HSE06+BSE run on CaSc₂ZrO₆ in No. 146, at 7.5 GPa finished: lowest direct exciton binding energy = 0.891 eV, energy of the first bright exciton = 5.472 eV, RI at 589 nm (incl. excitons) = 2.143
HSE06+BSE run on SrBO3 in P1 finished: lowest direct exciton binding energy = 3.567 eV
HSE06+BSE run on ordered Ba₀.₅Ca₀.₅F₂ in No. 63 finished: lowest direct exciton binding energy = 1.655 eV, energy of the first bright exciton = 6.332 eV, RI at 589 nm (incl. excitons) = 1.499
G0W0+BSE run on tetragonal KN₃ in No. 140, -2% uniaxial strain along [100] finished: lowest direct exciton binding energy = 2.979 eV, RI at 589 nm (incl. excitons) = 1.605
HSE06+BSE run on HfSiO₄ in No. 141, +2% biaxial strain in the (110) plane, other dimensions held finished: lowest direct exciton binding energy = 1.018 eV, energy of the first bright exciton = 6.347 eV, RI at 589 nm (incl. excitons) = 2.021
HSE06+BSE run on BaSiF6 in Fm-3m finished: lowest direct exciton binding energy = 2.058 eV, RI at 589 nm (incl. excitons) = 1.393
HSE06+BSE run on cubic double perovskite Sr₂AlTaO₆, at 8 GPa finished: lowest direct exciton binding energy = 0.690 eV, RI at 589 nm (incl. excitons) = 2.122
HSE06+BSE run on Ba4Hf3O10 in I4/mmm, at 8 GPa finished: lowest direct exciton binding energy = 0.452 eV, energy of the first bright exciton = 4.865 eV, RI at 589 nm (incl. excitons) = 2.127
HSE06+BSE run on Mg₂TiO₄ in No. 164 finished: lowest direct exciton binding energy = 2.262 eV, energy of the first bright exciton = 3.857 eV, RI at 589 nm (incl. excitons) = 1.877; vs expt.: Mg2TiO4 (cubic, Fd-3m): refractive index 1.959 (at 589 nm)
HSE06+BSE run on SrThCl₆ in No. 148, +2.25% shear strain between [11-20] and [0001] (remark: doubtful) finished: lowest direct exciton binding energy = 1.986 eV
G0W0+BSE run on R-Nb₂O₅ finished: lowest direct exciton binding energy = 0.983 eV, RI at 589 nm (incl. excitons) = 2.250; vs expt.: Nb2O5 (B, C2/c): refractive index 2.64 (at 632.8 nm)
HSE06+BSE run on BaLuO₆Br in No. 149 (remark: doubtful) finished: lowest direct exciton binding energy = 1.347 eV
HSE06+BSE run on CsKZrF₆ in No. 149, -4.5% biaxial strain in the (10-10) plane, other dimensions held finished: lowest direct exciton binding energy = 3.792 eV, energy of the first bright exciton = 6.275 eV, RI at 589 nm (incl. excitons) = 1.522
HSE06+BSE run on Na₂AlGaS₄ in No. 121 finished: lowest direct exciton binding energy = 0.473 eV, RI at 589 nm (incl. excitons) = 2.408
HSE06+BSE run on Sc₂SbAsO₆ in No. 160, +1.6% biaxial strain in the (10-10) plane, other dimensions held finished: lowest direct exciton binding energy = 0.643 eV, energy of the first bright exciton = 4.708 eV, RI at 589 nm (incl. excitons) = 2.182
HSE06+BSE run on LiBa2O6I in Fm-3m finished: lowest direct exciton binding energy = 1.115 eV, RI at 589 nm (incl. excitons) = 1.954
HSE06+BSE run on GaNbO₄ in No. 12 finished: lowest direct exciton binding energy = 1.006 eV, energy of the first bright exciton = 4.671 eV, RI at 589 nm (incl. excitons) = 2.154
HSE06+BSE run on BSe in No. 164 finished: lowest direct exciton binding energy = 0.296 eV, energy of the first bright exciton = 3.726 eV, RI at 589 nm (incl. excitons) = 2.827
HSE06+BSE run on RbTlBa₂Br₆ in No. 146 finished: lowest direct exciton binding energy = 1.056 eV, energy of the first bright exciton = 4.197 eV, RI at 589 nm (incl. excitons) = 1.980
HSE06+BSE run on Al₂GaPO₇ in No. 8 finished: lowest direct exciton binding energy = 0.596 eV, energy of the first bright exciton = 6.099 eV, RI at 589 nm (incl. excitons) = 1.747
HSE06+BSE run on ordered Sr₀.₅Ba₀.₅O₂ in No. 12 finished: lowest direct exciton binding energy = 1.474 eV, RI at 589 nm (incl. excitons) = 1.865
HSE06+BSE run on MgHfSiO₅ in No. 9, at 8 GPa finished: lowest direct exciton binding energy = 0.835 eV, energy of the first bright exciton = 5.487 eV, RI at 589 nm (incl. excitons) = 1.900
HSE06+BSE run on C3BrN in P21/m finished: lowest direct exciton binding energy = 2.443 eV
HSE06+BSE run on Al2O3 in R-3 finished: lowest direct exciton binding energy = 0.669 eV, energy of the first bright exciton = 7.258 eV, RI at 589 nm (incl. excitons) = 1.740; vs expt.: Al2O3 (R-3c): exciton binding 0.13 eV (from a model of the critical points, by vacuum ultraviolet spectroscopy); Al2O3 (ruby, R-3c): refractive index 1.77 (ruby)